r2SCAN meta-GGA predicts that FeAl (space group Imma) has a net spin moment of 1.1 μ_B/atom. r2SCAN+SOC gives Ni4N (space group Pm-3m) a net spin moment of 0.4 μ_B/atom. r2SCAN meta-GGA gives trigonal V3Ta2TiN6 (space group P3m1, trigonal) (cell parameters taken from TiTa2Nb3N6) a net spin moment of 0.1 μ_B/atom. AM05 predicts that Sr2CuCoSi2 (space group P-4m2) has a net spin moment of 0.0 μ_B/atom. GGA-PBEsol predicts that cubic Fe2SrBaC6 (space group Fm-3m, cubic) has a net spin moment of 0.5 μ_B/atom. PBEsol+SOC gives tetragonal Al4FeMn3 (space group P4/mmm, tetragonal) a net spin moment of 0.8 μ_B/atom. GGA-PBEsol gives tetragonal CuPdMnGe2 (space group I-4m2, tetragonal) a net spin moment of 0.7 μ_B/atom. r2SCAN meta-GGA gives cubic Ni4PdCr (space group F-43m, cubic) (cell parameters taken from WPdNi4) a net spin moment of 1.0 μ_B/atom. r2SCAN+SOC gives trigonal erbium oxysulfide (Er2O2S) (space group P-3m1, trigonal) a net spin moment of 1.2 μ_B/atom. GGA-PBEsol gives SrGdO4 (space group Cm) (on the lattice of SrLaO4) (remark: doubtful: the cells may be in different spin or electronic states, so their differences needn't come from the stated change) a net spin moment of 1.0 μ_B/atom. N12 gives CrHfAs2 (space group P-3m1) (+2% biaxial strain in the (0001) plane) a net spin moment of 0.0 μ_B/atom. HSE06 hybrid DFT gives LiFeF6 (space group P312) (on the lattice of LiRuF6) a net spin moment of 0.4 μ_B/atom. HSE12s gives trigonal PbFe2Sr3O9 (space group P-3m1, trigonal) a net spin moment of 0.5 μ_B/atom. HSE06 hybrid DFT gives Sr2IrNiO6 (space group I4/m) a net spin moment of 0.5 μ_B/atom. HSEsol predicts that hexagonal NiCrP (space group P-62m, hexagonal) has a net spin moment of 1.0 μ_B/atom. When NiCrP (Pnma) is measured, the saturation moment per atom is 0.272 μB (polycrystal, 4.2 K, SQUID magnetometry). GGA-PBEsol predicts that TiVPd8 (space group P4/m) has a net spin moment of 0.0 μ_B/atom. LDA (VWN) predicts that MnSi2 (space group P6222) has a net spin moment of 0.3 μ_B/atom. HSE06 hybrid DFT gives rhombohedral GaCo3Mg2 (space group R-3m, rhombohedral) ((0001)-plane biaxial strain: +2%) a net spin moment of 1.0 μ_B/atom. optB88-vdW predicts that tetragonal NiVBaP2 (space group I-4m2, tetragonal) ((110)-plane biaxial strain: -0.8%) has a net spin moment of 0.2 μ_B/atom. vdW-DF2 gives monoclinic V4Se3S5 (space group Cm, monoclinic) a net spin moment of 0.3 μ_B/atom. HISS gives orthorhombic Pd2AuNi5 (space group Cmmm, orthorhombic) a net spin moment of 0.7 μ_B/atom. GGA-PBEsol gives tetragonal AuCrSc2C (space group P4/mmm, tetragonal) (under an applied pressure of 4 GPa) a net spin moment of 0.3 μ_B/atom. HSE06 hybrid DFT gives D019 Co3W (uniaxial strain ∥ [0001]: -1%) a net spin moment of 0.6 μ_B/atom. optB88-vdW predicts that cubic CuNi7 (space group Fm-3m, cubic) has a net spin moment of 0.5 μ_B/atom.